{"formula": "Al3In", "sg": "I4/mmm", "case": "+2% biaxial strain in the (001) plane", "xc": "PET-OMat-S (machine-learned potential)", "volume [Å³ per atom]": 19.6}
{"formula": "zinc-blende AlP", "xc": "PBE+D3(BJ)", "hole mass (harmonic mean over directions) [m_e]": 0.352}
{"formula": "PbSi4Ge5", "sg": "I-4m2", "xc": "PET-OMAD-S (machine-learned potential)", "volume [Å³ per atom]": 23.0}
{"formula": "Mo", "sg": "P63/mmc", "xc": "PBE", "density of states within about 0.2 eV of the Fermi level [states/eV per atom]": 1.342, "mean Fermi velocity [10⁵ m/s]": 4.959, "energy relative to the bcc structure [meV/atom]": 427.6}
{"formula": "WS3", "sg": "Pm-3m", "case": "+3% biaxial strain in the (001) plane", "xc": "PBEsol", "remark": "doubtful", "lowest optical phonon at the zone centre (negative if imaginary) [cm⁻¹]": -84.61}
{"formula": "Si4GeC3", "sg": "P-43m", "case": "-1% biaxial strain in the (110) plane", "xc": "LDA", "theoretical band gap [eV]": 0.00}
{"formula": "TiZrPb2O6", "sg": "Pmm2", "case": "-1% uniaxial strain along [001]", "xc": "PBE", "lattice constant a [Å]": 4.045, "lattice constant b [Å]": 8.005, "lattice constant c [Å]": 4.407, "density [g/cm³]": 7.557, "mean distance to the nearest neighbour [Å]": 2.046, "shortest distance from Pb to its first shell of neighbours [Å]": 2.489}
{"formula": "TiPbO2Te", "sg": "Pmm2", "xc": "revPBE", "density of states within about 0.2 eV of the Fermi level [states/eV per atom]": 0.107}
{"formula": "NbTaSrLi2O7", "sg": "P4/mmm", "xc": "MACE-MPA-0 (machine-learned potential)", "energy of formation [eV per atom]": -2.86}
{"formula": "Pt3Li", "sg": "Pm-3m", "xc": "PBEsol", "bulk modulus [GPa]": 214}
{"formula": "VTi3O8", "sg": "Cmmm", "case": "-1.2% biaxial strain in the (100) plane", "xc": "PBEsol", "largest spin moment on one atom [μB]": 0.810, "energy relative to the unstrained cell [meV/atom]": 5.986, "mean in-plane stress, positive in tension [GPa]": -7.719}
{"formula": "TiMg2GeO6", "sg": "R3", "case": "-3% biaxial strain in the (0001) plane", "xc": "LDA", "strain normal to the (0001) plane [%]": 2.246}
{"formula": "WMoS2Se2", "sg": "Pm", "case": "+3% biaxial strain in the (001) plane", "xc": "PBE+D3(BJ)", "theoretical smallest direct gap [eV]": 1.118, "measured": "WMoS2Se2 (alloy, P63/mmc): optical gap 1.74 eV (nanostructure, UV-Vis absorbance)"}
{"formula": "Al2GaIn2P5", "sg": "Cm", "xc": "GFN1-xTB (tight binding)", "elastic Debye temperature [K]": 351.9}
{"formula": "Ni2Co2GeSi3", "sg": "Pm", "xc": "PET-OMat-S (machine-learned potential)", "remark": "without LO-TO splitting", "top optical phonon [cm⁻¹]": 404}
{"formula": "Re2Se4Cl5", "sg": "P1", "xc": "LDA", "remark": "doubtful", "mean electron mass [electron masses]": 4.14}
{"formula": "gamma-Ag3SI", "xc": "PET-MAD-S 1.6 (machine-learned potential)", "lowest optical phonon at the zone centre (negative if imaginary) [cm⁻¹]": 30.22}
{"formula": "GaNi5Y5", "sg": "Cmcm", "xc": "PBE", "lattice constant a [Å]": 3.946, "lattice constant b [Å]": 10.09, "lattice constant c [Å]": 21.58}
{"formula": "spinel Si3N4", "case": "at 6 GPa", "xc": "GFN1-xTB (tight binding)", "volume [Å³ per atom]": 8.8, "measured": "Si3N4 (P63/m) at ambient pressure: volume 10.39 Å³/atom (200 K, diffraction)"}
{"formula": "PbGaCo3Mn3", "sg": "P4mm", "case": "on the lattice of Mn3Co3GaGe", "xc": "optB86b-vdW", "net moment [μB per atom]": 1.14}
{"formula": "W2Nb3Si3", "sg": "P63/mcm", "xc": "optB88-vdW", "remark": "doubtful: it includes the strain energy of another functional's geometry", "energy of formation [eV per atom]": -0.33}
{"formula": "LiNaGe2", "sg": "C2", "xc": "PET-OMAD-S (machine-learned potential)", "energy of formation [eV per atom]": -0.08}
{"formula": "InScSiS", "sg": "P3m1", "xc": "r2SCAN+rVV10", "lowest optical phonon at the zone centre (negative if imaginary) [cm⁻¹]": 72.02}
{"formula": "SbNbTe5", "sg": "Pm", "xc": "PBE", "remark": "doubtful", "mean electron mass [electron masses]": 4.43}